DFT results

We ran DFT (LDA) on tetragonal O5 Sb1 Ta1 [I4mm, no. 107] (pressurized to 10 GPa) and found that its volume is 16.9 Å³/atom.

When rhombohedral Al1 B3 Ga2 N6 [R3, no. 146] (pressurized to 3 GPa) is calculated with rev-vdW-DF2, the volume is 10.5 Å³/atom.

We ran r2SCAN+D4 on Mg3Zn2CdS3Se3 [P31m] (+2.4% uniaxial strain along [0001]) (remark: without LO-TO splitting) and found that its top optical phonon is 343 cm-1.

We ran PET-OMAD-S (machine-learned potential) on MgCo6P4 [P-6m2] (+2% uniaxial strain along [0001]) and found that its volume is 11.1 Å³/atom. Measurements on unstrained MgCo6P4 (P-6m2) find a volume of 11.62 Å³/atom (diffraction).

We ran HSE06@PBE on orthorhombic As2 O5 [Fdd2, no. 43] (-1.2% isotropic strain within the (100) plane) and found that its calculated band gap is 4.05 eV.

When orthorhombic Al1 O4 Ta1 [Cmmm, no. 65] is calculated with DFT-PBEsol, the energy of formation is -2.98 eV/atom.

When cubic Nb1 Ti1 [Pm-3m, no. 221] is calculated with DFT-PBE, the volume is 17.5 Å³/atom.

We ran DFT-PBEsol on rhombohedral Al1 Ga3 N1 P3 [R3m, no. 160] and found that its bulk modulus is 100 GPa.

When monoclinic Ag1 Au2 Co1 [C2/m, no. 12] is calculated with EAM (force field), the volume is 15.5 Å³/atom.

When alpha-CsPbI3 is calculated with PBE+D3(BJ), the calculated band gap is 1.07 eV.

We ran DFT (r2SCAN) on orthorhombic Bi1 O6 Pb2 Ta1 [Pmm2, no. 25] (remark: doubtful) and found that its hole mass (harmonic mean over directions) is 1.473 m_e.

We ran r2SCAN+rVV10 on orthorhombic B2 Ga1 N3 [Cmcm, no. 63] (lattice parameters set to AlB2N3 values) and found that its mean electron mass is 0.50 m_e.

When Ca2TiSnO6 [P4/mmm] (on the lattice of Pb2TiSnO6) is calculated with DFT-PBE, the mean distance to the nearest neighbour is 2.148 Å and the mean distance from the Ca site to its 12 nearest neighbours is 2.863 Å.

We ran DFT-PBEsol on NbMoGe2Si2 [Pm] and found that its density of states within about 0.4 eV of the Fermi level is 0.332 states/eV per atom.

We ran DFT-PBE on a sheet of Sb2 Sn1 Te4 (isotropic in-plane strain of +1.5%) and found that its calculated smallest direct gap is 0.825 eV.

When cubic Ag1 Ti1 [Pm-3m, no. 221] is calculated with vdW-DF-cx, the volume is 16.9 Å³/atom. As measured, Ag1 Ti1 (P4/mmm) has a volume of 17.17 Å³/atom (diffraction).

When hexagonal-diamond Ge [P63/mmc] (+3% shear strain between [1-100] and [0001]) is calculated with Tersoff (force field) (remark: without LO-TO splitting), the top optical phonon is 336 cm-1. Experimentally, unstrained Ge (4-layer polytype, P63/mmc) has a highest zone-centre phonon of 299 cm⁻¹ (powder, Raman).

When trigonal Co1 Mo3 Ru6 [P3m1, no. 156] (-1.5% isotropic strain within the (0001) plane) is calculated with DFT-PBEsol, the volume is 13.4 Å³/atom.

We ran PET-MAD-S 1.6 (machine-learned potential) on löllingite (FeAs2) and found that its bulk modulus is 137 GPa.

We ran Stillinger-Weber (force field) on Cd2HgTe3 [C222] (+2% biaxial strain in the (001) plane) and found that its volume is 34.5 Å³/atom.

We ran PET-MAD-S 1.6 (machine-learned potential) on monoclinic Mo1 N5 W4 [Cm, no. 8] (uniaxial [100] strain of -1%) and found that its volume is 10.1 Å³/atom.

When orthorhombic SiSe2 (+3% isotropic strain within the (100) plane) is calculated with PET-OMat-S+D3(BJ) (machine-learned potential) (remark: without LO-TO splitting), the top optical phonon is 478 cm-1. Measurements on unstrained SiSe2 (bulk chain structure of edge-sharing tetrahedra, Ibam) find a highest zone-centre phonon of 515 cm⁻¹ (Raman).

When WMoS4 [R3m] (+3% biaxial strain in the (0001) plane) is calculated with GFN1-xTB (tight binding), the calculated band gap is 0.41 eV. Measurements on Mo0.5W0.5S2 (R3m) find a band gap of 2.2 eV (nanostructure, 1 layer, 295 K, scanning tunnelling spectroscopy).

When CrZr4NbN6 [P-3m1] is calculated with HSEsol, the net moment is 0.19 μB/atom.

We ran DFT-PBEsol on rhombohedral C3 Li2 Sn2 [R3m, no. 160] (pressurized to 4 GPa) and found that its density of states within about 0.2 eV of the Fermi level is 0.313 states/eV per atom.

We ran DFT (r2SCAN) on alpha-rhombohedral B and found that its calculated smallest direct gap is 1.895 eV. In the lab, B (amorphous) shows a smallest direct gap of 2.08 eV (298 K, onset of direct absorption, tentative assignment, 0.37 um film, optical absorption).

We ran DFT-PBEsol on monoclinic Ag2 Co1 Cu1 [P2/m, no. 10] (-0.8% isotropic strain within the (010) plane) (remark: doubtful) and found that its mean in-plane stress, positive in tension is -2.047 GPa.

We ran DFT (LDA) on monoclinic Al1 Ga2 P3 [Cc, no. 9] and found that its volume is 19.8 Å³/atom.

We ran DFT-PBEsol on SnTiO2Se [Pmm2] and found that its lattice constant a is 3.678 Å, its lattice constant b is 5.081 Å, its lattice constant c is 4.592 Å, its density is 5.370 g/cm³, its mean distance to the nearest neighbour is 2.125 Å and its shortest distance from Se to its first shell of neighbours is 2.576 Å.

When theta-Al2O3 [C2/m] (+3% biaxial strain in the (001) plane) is calculated with DFT-PBE, the mean electron mass is 0.35 m_e.

We ran DFT-PBEsol on cubic Hf1 O6 Pb1 Sr2 [Fm-3m, no. 225] and found that its mean electron mass is 0.32 m_e.

When monoclinic Ga1 In1 N4 Sc1 Y1 [P2/m, no. 10] is calculated with PET-OMat-S (machine-learned potential), the bulk modulus is 159 GPa.